Simulation summary

PET-OMAD-S (machine-learned potential) run on GaAl5Sb3As3 (P3m1) (remark: without LO-TO splitting) finished: highest optical phonon frequency at Γ = 350 cm⁻¹
GGA-PBEsol run on Ge1 In2 O7 Si1 (Imma) finished: bulk modulus B = 227 GPa
r2SCAN meta-GGA run on tetragonal Heusler Rh₂FeSb (remark: without LO-TO splitting) finished: highest optical phonon frequency at Γ = 215 cm⁻¹
r2SCAN meta-GGA run on Cu2 Mg1 S3 Se1 Si1 (Cm) finished: a-axis length = 7.730 Å, b-axis lattice constant = 7.719 Å, c lattice constant = 6.440 Å, theoretical density = 3.803 g/cm³, mean nearest-neighbour (NN) spacing = 2.240 Å, angle β between the conventional lattice vectors a and c = 126.3 deg
GGA-PBEsol run on Ag1 Cd2 In1 S4 (I4̄2m), pressurized to 3 GPa finished: lowest Γ-point phonon frequency excluding acoustic modes (imaginary reported as negative) = 33.95 cm⁻¹
MACE-MPA-0 (machine-learned potential) run on sodium ozonide (NaO₃) (P2₁) finished: lowest Γ-point phonon frequency excluding acoustic modes (imaginary reported as negative) = 54.77 cm⁻¹
r2SCAN meta-GGA run on HfTaIn4 (P4/mmm) finished: density of states within about 0.4 eV of the Fermi energy = 0.450 states/eV per atom, highest Gamma-point phonon wavenumber of the calculated cell = 171.0 cm⁻¹, HfIn₂–TaIn₂ mixing energy (P4/mmm endmembers as reference) = -5.206 meV/atom
r2SCAN meta-GGA run on Cu1 Ge3 La3 (Imm2), (001)-plane biaxial strain: -3% finished: density of states within about 0.2 eV of the Fermi energy = 0.731 states/eV per atom, elastic strain energy = 20.31 meV/atom, avg. in-plane stress (+ = tension) = -4.536 GPa
r2SCAN meta-GGA run on Ca1 In3 Zn1 (I4mm) finished: formation energy from the elements = -0.3 eV per atom
r2SCAN meta-GGA run on Ga1 Sc2 Si2 (P4/mbm) finished: density of states within about 0.2 eV of the Fermi energy = 0.314 states/eV per atom
PET-OMat-S (machine-learned potential) run on MgTaN2 (R-3m) (remark: without LO-TO splitting) finished: highest optical phonon frequency at Γ = 651 cm⁻¹
DD-r2SCANH run on boron nitride (BN) (F4̄3m), (110)-plane biaxial strain: +1.6% finished: theoretical smallest valence-to-conduction band gap at the same k-point = 10.92 eV [observed: BN (hexagonal (layered), P63/mmc): smallest direct gap 6.42 eV (film, 300 K, photocurrent excitation spectroscopy)]
GGA-PBEsol run on Cu4 Ge1 S6 Sn1 (Cm), (100)-plane biaxial strain: +3% (remark: without LO-TO splitting) finished: highest optical phonon frequency at Γ = 339 cm⁻¹
evGW0@r2SCAN run on CuGa2AsSeS (C2221) finished: theoretical band gap = 0.7 eV
LDA+U run on F6 Li8 S1 (R3̄) (remark: doubtful) finished: hole effective mass mh* harmonically averaged over directions = 5.834 m₀
HSE06 hybrid DFT run on Ag1 Sn3 (R3̄m) finished: theoretical band gap = 0.0 eV
rVV10 run on Br2 I1 La1 (Cmc2₁) finished: theoretical smallest valence-to-conduction band gap at the same k-point = 2.530 eV
r2SCAN meta-GGA run on NiPd5 (P-62m) (remark: doubtful: two programs disagree under PBEsol) finished: density of states within about 0.2 eV of the Fermi energy = 1.206 states/eV per atom, maximum spin magnetic moment on a single atom = 1.183 Bohr magnetons
r2SCAN meta-GGA run on Mn1 Ni1 (R3̄m) finished: formation energy from the elements = 0.1 eV per atom
MACE-MPA-0 (machine-learned potential) run on Au1 Ba2 Ca1 (Amm2) (remark: doubtful: it relaxed to a cell whose proportions differ from the given one's by over 8%) finished: lowest Γ-point phonon frequency excluding acoustic modes (imaginary reported as negative) = 44.22 cm⁻¹
GGA-PBEsol run on Hf1 In6 Sc4 Ti1 (I4/mmm), (001)-plane biaxial strain: +2.25% finished: mean atomic volume = 21 Å3/atom
HSE06 hybrid DFT run on C1 Li1 Sc1 (F4̄3m), under uniaxial strain of -2% in the [111] direction finished: theoretical smallest valence-to-conduction band gap at the same k-point = 1.673 eV
PET-OMAD-S (machine-learned potential) run on Mg3ZnSe4 (R-3m) (remark: without LO-TO splitting) finished: highest optical phonon frequency at Γ = 316 cm⁻¹
HSE06 hybrid DFT run on ScInS2 (R-3m) finished: theoretical band gap = 0.8 eV
PET-OMat-S (machine-learned potential) run on Cd1 Fe2 Ti8 Zn1 (I4/mmm), under uniaxial strain of +1.5% in the [001] direction, other dimensions fixed finished: lowest Γ-point phonon frequency excluding acoustic modes (imaginary reported as negative) = 96.64 cm⁻¹
HSE06 hybrid DFT run on C6 Ta2 Ti1 V3 (P4mm) finished: density of states within about 0.4 eV of the Fermi energy = 0.344 states/eV per atom
r2SCAN+SOC run on Pt5Au (P4/mmm), +2.4% biaxial strain in the (001) plane finished: density of states within about 0.2 eV of the Fermi energy = 1.205 states/eV per atom, avg. in-plane stress (+ = tension) = 3.346 GPa
GGA-PBEsol run on La3 Lu1 O6 (P3m1) finished: mean atomic volume = 15 Å3/atom
HISS run on P1 Pd1 Y1 (P6₃/mmc), (0001)-plane biaxial strain: +3% (remark: without LO-TO splitting) finished: highest optical phonon frequency at Γ = 265 cm⁻¹
SCAN+rVV10 run on H1 S1 Y1 (P6₃/mmc), (112̄0)-plane biaxial strain: +1% finished: mean atomic volume = 15 Å3/atom
r2SCAN meta-GGA run on B2NP (Pmn21), -1.5% uniaxial strain along [010] finished: mean atomic volume = 9 Å3/atom
GGA-PBEsol run on Sc1 Te1 Y1 (P4/nmm) finished: bulk modulus B = 75 GPa